At the DFT (LDA) level, Ag2Br6PTl [R-3] shows a calculated smallest direct gap of 1.877 eV.
According to HSEsol, NaSrHgBi [F-43m] has a calculated smallest direct gap of 0.546 eV.
According to DFT-HSE06, beta-HfMo2O8 [C2/c] (-3% uniaxial strain along [100]) has a calculated smallest direct gap of 4.544 eV, an energy relative to the unstrained cell of 3.376 meV/atom and a uniaxial stress, positive in tension of -2.579 GPa.
According to GW (G0W0 from r2SCAN), CdO3Zr [Pnma] has a calculated smallest direct gap of 3.976 eV.
At the HSEsol level, Ba2OS [R-3m] shows a calculated smallest direct gap of 3.026 eV.
At the M06-SX level, InAlPAs [Pmm2] (on the lattice of InGaPAs) shows a calculated smallest direct gap of 1.767 eV.
At the DFT-HSE06 level, AlAsPSc [Cm] shows a calculated smallest direct gap of 2.253 eV.
According to DFT-HSE06, Mg2AuGaSe4 [I-42m] (at 4 GPa) has a calculated smallest direct gap of 2.095 eV.
According to DFT-HSE06, cubic AlN [F-43m] has a calculated smallest direct gap of 5.576 eV. Measurements on AlN (F-43m) find a smallest direct gap of 5.93 eV (film, spectroscopic ellipsometry).
According to DFT-r2SCAN, cubic antiperovskite GeOSr3 [Pm-3m] (remark: doubtful: the gap is so narrow that the bands may be crossed or inverted) has a calculated smallest direct gap of 0.111 eV.
At the optB88-vdW level, double perovskite Ba2NbO6Sc [Fm-3m] shows a calculated smallest direct gap of 2.614 eV.
At the DFT-r2SCAN level, Pb6Se5Te [C2/m] shows a calculated smallest direct gap of 0.717 eV.
According to DFT-HSE06, B3P2Sb [Imm2] (+3.6% uniaxial strain along [100]) has a calculated smallest direct gap of 1.476 eV.
At the DFT-HSE06 level, wurtzite BeSe [P63mc] (+1.5% shear strain between [1-100] and [11-20]) shows a calculated smallest direct gap of 4.931 eV. Experiment gives unstrained BeSe (zincblende, F-43m) a smallest direct gap of 5.5 eV (direct gap at zone centre).
According to MGGAC, ordered CsK0.5Rb0.5AuP [Pm] has a calculated smallest direct gap of 1.289 eV.
According to DFT-PBEsol, CdPb2Se4Sn [R3m] (+1.6% uniaxial strain along [0001]) (remark: doubtful: the gap is so narrow that the bands may be crossed or inverted) has a calculated smallest direct gap of 0.181 eV.
At the TPSSh level, CuNCO [Cmcm] shows a calculated smallest direct gap of 2.856 eV.
At the DD-PBE0+SOC level, BaLu4O8Pb [Amm2] shows a calculated smallest direct gap of 4.478 eV.
According to DFT-r2SCAN, chalcopyrite AlCuTe2 (at 1.5 GPa) has a calculated smallest direct gap of 1.688 eV. Measurements on AlCuTe2 (I-42d) at ambient pressure find a band gap of 2.06 eV.
At the DD-RSH-CAM level, Ge2N2O [Cmc2_1] (+1.6% biaxial strain in the (001) plane, other dimensions held) shows a calculated smallest direct gap of 5.587 eV.
According to DFT-r2SCAN, LiNbO3-type MgO3Ti [R3c] (+2% biaxial strain in the (10-10) plane) has a calculated smallest direct gap of 4.026 eV. Measurements on unstrained MgO3Ti (R-3) find a band gap of 3.7 eV (298 K).
At the HSEsol level, AsBe2PSr [I4mm] shows a calculated smallest direct gap of 1.325 eV.
At the optB86b-vdW level, In3AlN3As [Cm] (on the lattice of In3AlN3P) (remark: doubtful: the gap is so narrow that the bands may be crossed or inverted) shows a calculated smallest direct gap of 0.163 eV.
At the DFT-HSE06 level, InAl4SbAs4 [R3m] shows a calculated smallest direct gap of 1.337 eV.